Formula & Space group & Case & experimental value & Theory & Remark & Volume [Å³ per atom] \\
\hline
In$_3$GaAsPSb$_2$ & No. 8 & - & - & BEEF-vdW & - & 31.1 \\
KVCl$_6$ & No. 216 & - & - & r²SCAN & - & 28.5 \\
LaYRh$_2$ & No. 6 & - & - & HSE12+SOC & - & 22.1 \\
TaNbC$_2$ & No. 59 & - & - & DFT-LDA & - & 10.7 \\
InGeBi & No. 8 & - & - & BEEF-vdW & - & 27.9 \\
HfLu$_2$Au & No. 123 & - & - & HSE & - & 24.1 \\
SnPt$_3$S$_6$Se$_2$ & No. 156 & - & - & GFN1-xTB (tight binding) & doubtful: it relaxed to a cell whose proportions differ from the given one's by over 8% & 17.0 \\
Cr$_2$AlB & No. 194 & -1.6% uniaxial strain parallel to [11-20] & - & r²SCAN & - & 11.2 \\
RbScS$_2$ & No. 194 & - & RbScS2 (R-3m): volume 23.98 Å³/atom (293 K, diffraction) & GGA-PBEsol & - & 23.4 \\
TiMo$_2$Si$_6$ & No. 21 & - & - & BEEF-vdW & - & 13.7 \\
GeHf$_2$SiSb$_2$ & No. 115 & - & - & HSE & - & 20.2 \\
RbTlBa$_2$Br$_6$ & No. 146 & - & - & r2SCAN-L & - & 43.4 \\
Ba$_2$La$_2$AsP & No. 74 & - & - & HSE & - & 32.9 \\
Na3H2At & I4/mmm & +1% biaxial strain in the (001) plane & - & MS-PBEl & - & 22.6 \\
Pt$_2$AgAu$_5$ & No. 139 & -3% uniaxial strain parallel to [110] & - & HSE & - & 16.8 \\
AlBNP & No. 156 & - & - & r²SCAN & - & 11.4 \\
Sn$_6$SiO$_8$ & No. 216 & at a pressure of 10 GPa & Sn6SiO8 (P63mc) at ambient pressure: volume 18.77 Å³/atom (diffraction) & MS0 & - & 15.6 \\
Au$_3$Sn$_2$In & No. 187 & - & - & rev-vdW-DF2 & - & 22.9 \\
BeCu2Br3Cl & Cm & - & - & BEEF-vdW & - & 24.6 \\
CoNi$_3$Al$_2$ & No. 10 & - & - & GGA-PBEsol & - & 11.2 \\
CaCu2S2 & P-3m1 & - & - & PET-MAD-S 1.6 (machine-learned potential) & - & 17.2 \\
RbZn$_2$BO$_3$Cl$_2$ & No. 155 & - & - & vdW-DF3-opt1 & - & 21.0 \\
AgZnPO$_4$ & No. 82 & (001) in-plane biaxial strain of -0.8% & unstrained AgZnPO4 (P21/c): volume 14.08 Å³/atom (296 K, diffraction) & HSE & - & 14.4 \\
Ba$_2$CoAgN & No. 123 & - & - & TM & - & 23.2 \\
Na2YSbO4 & P2/m & - & - & WC & - & 14.1 \\
Nb$_2$Ni & No. 140 & (100) in-plane biaxial strain of +2.4% & - & MACE-MPA-0 (machine-learned potential) & - & 16.2 \\
SiI$_4$ & No. 121 & - & SiI4 (Pa-3): volume 42.98 Å³/atom (diffraction) & HSE06+D3 & - & 47.9 \\
ZnHgS2 & I-42d & - & - & optB88-vdW & - & 23.5 \\
InNH$_2$ & No. 156 & - & - & r2SCAN+rVV10 & - & 12.8 \\
Cd2HgSe2Te & P3m1 & - & - & r²SCAN & - & 31.0 \\
Ga5AlSb6 & R3 & - & - & r²SCAN & - & 28.9 \\
B2 CoFe & No. 221 & - & volume 11.66 Å³/atom (diffraction) & HSE & - & 11.8 \\